{"formula": "Ga4 N1 P2 Sb1", "sg": "P-4m2, No. 115", "xc": "r²SCAN", "volume [Å³/atom]": 19.5}
{"formula": "ordered In0.75Al0.25P0.75As0.25", "sg": "Amm2, No. 38", "case": "at p = 2 GPa", "xc": "PBE", "volume [Å³/atom]": 20.1}
{"formula": "ordered GaP0.5As0.5", "sg": "R3m, No. 160", "xc": "GFN1-xTB (tight binding)", "volume [Å³/atom]": 23.2}
{"formula": "B2 ScPt", "sg": "Pm-3m, No. 221", "xc": "MACE-MPA-0 (machine-learned potential)", "volume [Å³/atom]": 17.9, "measured": "volume 17.45 Å³/atom (diffraction)"}
{"formula": "ordered In0.5Ga0.5As0.5Sb0.5", "sg": "Pmm2, No. 25", "case": "at p = 6 GPa", "xc": "PBE", "volume [Å³/atom]": 26.9}
{"formula": "O4 Ta1 V1", "sg": "I4_1md, No. 109", "case": "(001) in-plane biaxial strain of +1%", "xc": "PBEsol", "volume [Å³/atom]": 11.0}
{"formula": "Fe2 Pd1 Pt1", "sg": "P4/mmm, No. 123", "case": "(100) in-plane biaxial strain of -3%", "xc": "MACE-MPA-0 (machine-learned potential)", "volume [Å³/atom]": 13.7}
{"formula": "ordered Cd0.75Hg0.25Te", "sg": "P-43m, No. 215", "xc": "LDA", "volume [Å³/atom]": 33.6}
{"formula": "ordered GaP0.25As0.5Sb0.25", "sg": "R3m, No. 160", "xc": "PBEsol", "volume [Å³/atom]": 23.4}
{"formula": "Au3 Co3 Fe2", "sg": "Pmmm, No. 47", "xc": "PET-OMat-S (machine-learned potential)", "volume [Å³/atom]": 13.9}
{"formula": "ordered TaW1.5Mo0.5N3", "sg": "Amm2, No. 38", "case": "under uniaxial strain of +4.5% in the [010] direction", "xc": "TPSS", "volume [Å³/atom]": 10.8}
{"formula": "α-lithium metagallate", "case": "under uniaxial strain of -1.5% in the [0001] direction", "xc": "PBE+D3(BJ)", "volume [Å³/atom]": 8.9, "measured": "unstrained LiGaO2 (Pna21): volume 10.75 Å³/atom (diffraction)"}
{"formula": "MgCoTi2O6", "sg": "R3", "case": "+3.6% uniaxial strain along [1-100]", "xc": "PET-OMat-S (machine-learned potential)", "volume [Å³/atom]": 10.7}
{"formula": "Hf1 O4 V1", "sg": "P-4m2, No. 115", "xc": "SevenNet-l3i5 (machine-learned potential)", "volume [Å³/atom]": 10.7}
{"formula": "Ga1 N7 Sc6", "sg": "Immm, No. 71", "xc": "PET-MAD-S 1.6 (machine-learned potential)", "volume [Å³/atom]": 11.0}
{"formula": "Co", "sg": "Fm-3m", "xc": "optB86b-vdW", "volume [Å³/atom]": 10.6, "measured": "volume 11.17 Å³/atom (diffraction)"}
{"formula": "ordered ZnZr0.5Ti0.5O3", "sg": "R-3, No. 148", "case": "R-3 ordering, 0% unlike pairs", "xc": "MACE-MPA-0 (machine-learned potential)", "volume [Å³/atom]": 11.4}
{"formula": "Ga1 In1 O3", "sg": "R3c, No. 161", "case": "(0001) in-plane biaxial strain of +1.5%", "xc": "AM05", "volume [Å³/atom]": 11.4, "measured": "unstrained Ga1 In1 O3 (P63/mmc): volume 11.42 Å³/atom (diffraction)"}
{"formula": "Cl12 Hf1 W1 Zr2", "sg": "R-3m, No. 166", "xc": "PET-MAD-S 1.6 (machine-learned potential)", "volume [Å³/atom]": 30.1}
{"formula": "CuNi3Zn4", "sg": "I4/mmm", "xc": "r²SCAN", "volume [Å³/atom]": 11.8}
{"formula": "Fe3 Li3 O8 Pd1", "sg": "R-3m, No. 166", "xc": "PET-OMat-S (machine-learned potential)", "volume [Å³/atom]": 10.2}
{"formula": "barium ferroniobate (Ba2FeNbO6)", "sg": "P4/mmm, No. 123", "case": "(001) in-plane biaxial strain of +2%", "xc": "PET-OMat-S (machine-learned potential)", "volume [Å³/atom]": 14.3}
{"formula": "Al1 B1 P2", "sg": "R3m, No. 160", "xc": "SCAN", "volume [Å³/atom]": 15.9}
{"formula": "C1 N1 Nb1 Zr1", "sg": "R3m, No. 160", "xc": "PBEsol", "volume [Å³/atom]": 11.4}
{"formula": "Cd1 O2 Sn1", "sg": "P4/nmm, No. 129", "xc": "rev-vdW-DF2", "volume [Å³/atom]": 17.9}
{"formula": "Re1 W3", "sg": "Pm-3n, No. 223", "case": "(001) in-plane biaxial strain of -1.5%", "xc": "EAM (force field)", "volume [Å³/atom]": 15.3}
{"formula": "Cd1 Hg5 Te6", "sg": "C2, No. 5", "xc": "PET-OMat-S (machine-learned potential)", "volume [Å³/atom]": 33.6}
{"formula": "ordered PdGe0.25Si0.75", "sg": "R3, No. 146", "xc": "PET-OMat-S (machine-learned potential)", "volume [Å³/atom]": 15.0}
{"formula": "ordered MnGa0.5Al0.5In", "sg": "P4mm, No. 99", "xc": "r²SCAN", "remark": "not the ground state", "volume [Å³/atom]": 18.6}
{"formula": "Zn3Sb2", "sg": "P42/nmc", "xc": "PBE", "volume [Å³/atom]": 25.7}
{"formula": "tetragonal barium metatitanate", "case": "under uniaxial strain of -1% in the [001] direction", "xc": "rigid-ion Morse (force field)", "remark": "doubtful", "volume [Å³/atom]": 12.8, "measured": "unstrained BaTiO3 (P4mm): volume 12.86 Å³/atom (diffraction)"}
{"formula": "Sr3CoTa2O9", "sg": "C2", "xc": "PBE+U", "volume [Å³/atom]": 13.2}